Crystal	Symmetry	System	measured	Method	Result
W₂Mo₂S₇Te	P3m1, no. 156	-	-	PET-OMAD-S+D3(BJ) (machine-learned potential)	volume 17.2 Å^3/atom
CsCl-type RuAl	-	under biaxial strain of -2% in the (001) plane	unstrained RuAl (Pm-3m): volume = 13.39 Å³/atom (diffraction)	PBEsol	volume 12.9 Å^3/atom
NiFe	Fd-3m	-	Fe0.5Ni0.5 (alloy, Fm-3m): saturation moment per atom = 1.65 μB (magnetisation)	PBEsol	total magnetic moment per atom 1.61 μ_B/atom
pyrochlore La₂Ti₂O₇	-	(001) in-plane biaxial strain of +3%, no out-of-plane cell relaxation	-	PBE	orientationally averaged effective hole mass (harmonic average) 0.673 mₑ; E(ε) − E(0) 26.44 meV/atom; mean in-plane stress (negative in compression) 10.45 GPa